Calculated properties

| Compound | Symmetry | System | Functional | Remark | Result | observed |
|---|---|---|---|---|---|---|
| Sn3Ge | P-4m2 | - | r2SCAN meta-GGA | - | magnetic moment 0.00 Bohr magnetons per atom | - |
| NpPd8 | I4/mmm | - | Meep, on r2SCAN | - | dense-line contrast of the mask 93.5 %; reticle-induced offset in best focus between two pitches 12.5 nm | - |
| CuIn3Sb2Te2 | P-4m2 | - | HSEsol | - | average volume per atom 31.7 Å³ per atom | - |
| Cu5Au4Al | P-1 | - | r2SCAN meta-GGA | - | spin polarization of the current (negative for minority spin) 0.00 %; smallest principal plasma frequency 6.85 eV; largest principal value of the plasma frequency tensor 7.87 eV; ρλ product 9.7 10⁻¹⁶ Ω m²; (ρλ)_min (best transport axis) 8.6 10⁻¹⁶ Ω m²; (ρλ)_max (worst axis) 10.9 10⁻¹⁶ Ω m² | - |
| Ni2GeO4 | Fd-3m | - | Boltzmann equation in r2SCAN+U | without scattering by spins | lattice thermal conductivity anisotropy κ_max/κ_min at 300 K (r2SCAN+U, BTE) 1.00; smallest principal value of the lattice thermal conductivity tensor at 300 K from the Boltzmann transport equation with r²SCAN+U 37.18 W/m-K; r2SCAN+U BTE lattice thermal conductivity κ_lat at 300 K, averaged over x, y and z 37.18 W/m-K | - |
| Sr2Ge3O8 | C2/m | - | a calculation of effective masses (r2SCAN on HSE06's structure, without spin-orbit coupling) | - | electron DOS mass 0.38 m_e; density of states effective mass of holes m_dh 8.19 m_e; ⟨m_h*⟩ 4.30 m_e; minimum CB to CB+1 separation ΔE_min around the CBM 3.24 eV; m*_e along the lightest axis 0.31 m_e; maximum directional electron effective mass 0.48 m_e | - |
| Pu2Ga | P63/mmc | - | r2SCAN meta-GGA | - | maximum local magnetic moment 5.43 Bohr magnetons; magnetisation μ_0M 0.00 T; magnitude of the spin polarisation P at the Fermi energy 0.00 %; E(lowest non-FM order) − E(FM) -10 meV per magnetic atom | - |
| BaSrCeZrO6 | P-1 | (112) facet | r2SCAN meta-GGA | - | surface formation energy 1.09 J/m^2 | - |
| Zn2CoV2O8 | Cmce | - | r2SCAN+U | - | E_f -2.03 eV/atom | - |
| Mn3Ga2Al | Cmmm | - | r2SCAN meta-GGA | - | maximum local magnetic moment 3.37 Bohr magnetons; magnetisation μ_0M 0.00 T; magnitude of the spin polarisation P at the Fermi energy 0.00 %; E(lowest non-FM order) − E(FM) -60 meV per magnetic atom | - |
| CuCdAlTe3 | C2221 | - | r2SCAN meta-GGA | - | G 21 GPa; tensile modulus 55 GPa | - |
| CaB4O7 | Pmn21 | - | HSE06 hybrid DFT | - | magnetic moment 0.00 Bohr magnetons per atom | - |
| T2-MgAl2C2 | P-3m1 | - | an optimally tuned hybrid | - | calculated energy gap 2.63 eV | - |
| Ni3Bi2S2 | C2/m | - | G₀W₀@r2SCAN | - | excited-electron lifetime at 2 eV from one-shot GW 5.5 fs; G0W0 electron inelastic scattering length at 2 eV 1.8 nm; G0W0 electron inelastic scattering length at 5 eV 1.96 nm; G0W0 hole lifetime at 2 eV 7.0 fs; hole IMFP at 2 eV (G0W0) 0.5 nm | - |
| AgInGeSe4 | I-4 | - | r2SCAN+rVV10 | - | E_f -0.43 eV/atom | - |
| CdIn2GeP4 | I-42m | - | HSE06 with spin-orbit coupling where it matters, at 300 K | - | m*_DOS,e (HSE06) 0.10 m_e | - |
| Ba2OTe | P4/nmm | - | DD-RSH-CAM with spin-orbit coupling | - | calculated energy gap 2.83 eV | optical gap 2.93 eV (for light polarised perpendicular to c, at an unstated temperature, by optical absorption, on a thin flake of a single crystal) |
| Na2Sn3 | Fdd2 | - | r2SCAN meta-GGA | - | G 9 GPa; tensile modulus 23 GPa | - |
| Al2CS | R-3m | - | r2SCAN meta-GGA | - | theoretical density 2.56 g cm⁻³; decomposition energy (negative if stable) -31 meV/atom; cohesive energy (E_coh) 5.16 eV/atom | - |
| YMoN2 | P-1 | temperature: 300 | Boltzmann equation in r2SCAN | - | r²SCAN-calculated mean κ_ph at 300 K 15.78 W/m-K; κ_lat along the lowest-conductivity axis (T = 300 K, BTE, r²SCAN) 12.94 W/m-K; ratio of largest to smallest principal lattice thermal conductivity at 300 K from the phonon Boltzmann equation at the r²SCAN level 1.43; mean relative spectral width of the phonon modes at 300 K from Boltzmann transport theory at the r²SCAN level 0.65 %; proportion of κ_L due to wave-like phonon tunnelling at 300 K (Boltzmann equation, r2SCAN) 1.59 % | - |
| GdFeO3 perovskite | - | - | r2SCAN+U | - | calculated minimum direct band gap 2.69 eV | band gap 2.18 eV (powder, UV-vis diffuse reflectance) |
| Cu2HgSiTeS3 | Cm | - | r2SCAN meta-GGA | - | electron-phonon coupling strength calculated with r2SCAN at a hole concentration of 0.1 per atom 0.25; r2SCAN logarithmically averaged phonon energy ħω_log at a doping of 0.1 holes per atom 12.7 meV; anisotropic T_c at a doping of 0.1 holes per atom (r2SCAN) 0.0 K; r2SCAN T_c for p-type doping of 0.1 holes per atom 0.0 K | - |
| Th2Tl3 | P4/m | (121) facet | r2SCAN meta-GGA | - | surface formation energy 0.88 J/m^2 | - |
| SnIrTe | P21/c | - | r2SCAN+rVV10 | - | bulk modulus B_0 120 GPa | - |
| B2 ZrCo | - | (210) facet | r2SCAN meta-GGA | - | surface formation energy 2.28 J/m^2 | - |
| lakargiite (CaZrO3) | - | - | an optimally tuned hybrid (PBE-based) | - | tuned short-range Fock exchange fraction α 26.1 %; Wannier spread Ω of the orbital used for tuning 1.19 Å² | - |
| Li2Mn2Si2O7 | Ama2 | - | r2SCAN+U+rVV10 | - | magnetic moment 0.00 Bohr magnetons per atom | - |
| MgHgSe2 | I-42d | - | HSE06 hybrid DFT | - | calculated minimum direct band gap 1.65 eV; bandgap calculated with spin–orbit coupling (SOC) 1.54 eV | - |
| Ba2Cu2ZrSe5 | C2/m | - | HSE06 hybrid DFT | - | average volume per atom 25.3 Å³ per atom | - |
| AgCd2GaSe2S2 | Cm | - | r2SCAN+rVV10 | - | theoretical density 5.26 g cm⁻³; decomposition energy (negative if stable) 84 meV/atom; cohesive energy (E_coh) 3.14 eV/atom | - |
| TaV3 | Fm-3m | - | r2SCAN meta-GGA | - | spin polarization of the current (negative for minority spin) 0.00 %; smallest principal plasma frequency 3.76 eV; largest principal value of the plasma frequency tensor 3.76 eV; ρλ product 10.6 10⁻¹⁶ Ω m²; (ρλ)_min (best transport axis) 10.6 10⁻¹⁶ Ω m²; (ρλ)_max (worst axis) 10.6 10⁻¹⁶ Ω m² | - |
| alpha-Si3N4 | - | temperature: 300, grain: 1 | r2SCAN meta-GGA | - | maximum directional lattice thermal conductivity at 300 K from the Boltzmann transport equation with r2SCAN 183.31 W/m-K; directionally averaged lattice thermal conductivity κ_l at 300 K for a monoisotopic composition (Peierls–Boltzmann equation, r2SCAN) 158.25 W/m-K; r2SCAN BTE 4ph share of heat-carrying phonon scattering at T = 300 K 1.4 %; r2SCAN BTE mean free path Λ_50 at 50% thermal conductivity accumulation at 300 K 665.1 nm; phononic thermal conductivity κ_ph parallel to the crystallographic a axis at 300 K from the BTE at the r2SCAN level 139.74 W/m-K; lattice contribution to the thermal conductivity along b at 300 K (Boltzmann transport, r2SCAN meta-GGA) 139.74 W/m-K | thermal conductivity 59 W/(m K) (300 K) |